DFT results

| Crystal | Space group | System | lab value | Method | Remark | Highest Γ-point phonon frequency [cm⁻¹] |
|---|---|---|---|---|---|---|
| Cd5STe4 | R3m | -0.8% uniaxial strain along [1-100] | - | CHGNet 0.3.0 (machine-learned potential) | without LO-TO splitting | 190 |
| SiS2 | Pna2_1 | -0.75% biaxial strain in the (001) plane | unstrained SiS2 (bulk chain structure of edge-sharing tetrahedra, Ibam): highest zone-centre phonon = 630 cm⁻¹ (Raman) | PET-OMAD-S (machine-learned potential) | without LO-TO splitting | 562 |
| Sr2ZnAl7 | P-4m2 | - | - | SevenNet-0 (machine-learned potential) | without LO-TO splitting | 306 |
| SrZnO2 | P3121 | - | - | DFT (PBEsol) | without LO-TO splitting | 625 |